Simulation summary

rhombohedral In$_4$PAs$_3$ (R3m, no. 160), uniaxial [11$\bar{2}$0] strain of +2.4% by DFT-r2SCAN → calculated band gap 0.1 eV
hexagonal zinc metatitanate by HSEsol → calculated band gap 4.7 eV [expt.: band gap = 3.06 eV]
β-silicon carbide, uniaxial [001] strain of +1.2% by PBE0 → calculated band gap 3.0 eV [expt.: unstrained SiC (cubic 3C zincblende, F-43m): band gap = 2.4 eV]
Sc3In2N5 (I4/mmm), +0.5% biaxial strain in the (001) plane by DFT-HSE06 → calculated band gap 1.4 eV